With PBE+D3(BJ), we obtain for NbPtS4 (space group C2/m) a volume of 18.8 Å³/atom.
With PBE, we obtain for SnGe2Si3N8 (space group Pm) (-2% uniaxial strain along [001]) a calculated band gap of 2.45 eV.
With SevenNet-l3i5 (machine-learned potential), we obtain for β-Ag2Te (space group P21/c) a volume of 23.5 Å³/atom. In experiments on it, the volume is 22.58 Å³/atom (295 K, diffraction).
Calculations on BaPbTi2O6 (space group I4mm) (under biaxial strain of +2% in the (110) plane) with PBE yield a calculated smallest direct gap of 2.170 eV.
Calculations on Sn6S3SeTe2 (space group C2/m) with PBEsol (remark: doubtful: it includes the strain energy of another functional's geometry) yield a formation energy of -0.37 eV/atom.
Calculations on CdZnGe4O10 (space group Amm2) with r2SCAN yield a mean electron effective mass of 0.23 m_e.
With PBE, we obtain for CoPd2Si6 (space group Immm) (on the lattice of CoNi2Si6) a density of states at the Fermi level of 0.122 states/eV per atom.
With WC, we obtain for LiAu3 (space group I4/mmm) a density of states within about 0.2 eV of the Fermi level of 0.226 states/eV per atom and a mean Fermi velocity of 10.99 10⁵ m/s.
With WC, we obtain for ordered Ni2Si0.5Ge0.5 (space group P-6m2) a density of states within about 0.2 eV of the Fermi level of 0.583 states/eV per atom.
With WC, we obtain for Mo2Co (space group Fm-3m) (remark: not the ground state; doubtful) a largest spin moment on one atom of 0.000 μB.
Calculations on a two-dimensional crystal of ScSbSTe2 with HSEsol (remark: doubtful: the step to a band edge, which was taken from another method's bands, may not hold here) yield an electron affinity of 4.57 eV.
With PBE, we obtain for ordered Ba0.5Ca0.5SnO3 (space group P4/mmm) (remark: without LO-TO splitting) a highest zone-center phonon frequency of 758 cm-1.